cubic CsSnBr3 (Pm-3m)
functional: optB86b-vdW
electron band mass: 0.12 m₀

ordered NaTa$_{0.5}$Nb$_{0.5}$O$_{3}$ (R3, no. 146), (0001) biaxial strain, ε$_{∥}$ = +1.5%, ε$_{⊥}$ = 0
functional: PBE0@PBE
computed bandgap: 6.87 eV

WS$_{3}$ (Imma, no. 74), +1% (010) biaxial strain
functional: GFN1-xTB (tight binding)
computed bandgap: 0.00 eV

LaCuGa3 (I-4m2)
functional: DFT-LDA
unit cell dimension a: 4.168 angstrom
c-axis lattice parameter: 10.35 angstrom
volumetric mass density: 7.603 g/cm3
mean nearest-neighbor separation: 2.622 angstrom

MoP (P-6m2), -1.5% biaxial strain in the (0001) plane
functional: DFT-LDA
atomic volume: 13.6 Å³ per atom
observed: unstrained MoP (P-6m2): volume = 14.35 Å³/atom (diffraction)

Ti$_{4}$MgO$_{8}$ (R$\bar{3}$m, no. 166), +1% (0001) biaxial strain
functional: DFT (PBEsol)
atomic volume: 11.2 Å³ per atom

ordered Al$_{0.5}$Ga$_{0.5}$As (Ima2, no. 46)
functional: DFT (PBE)
formation energy from the elements: -0.42 eV per atom

HfGe4SiN8 (R3m)
functional: HSE06@PBE
computed bandgap: 3.16 eV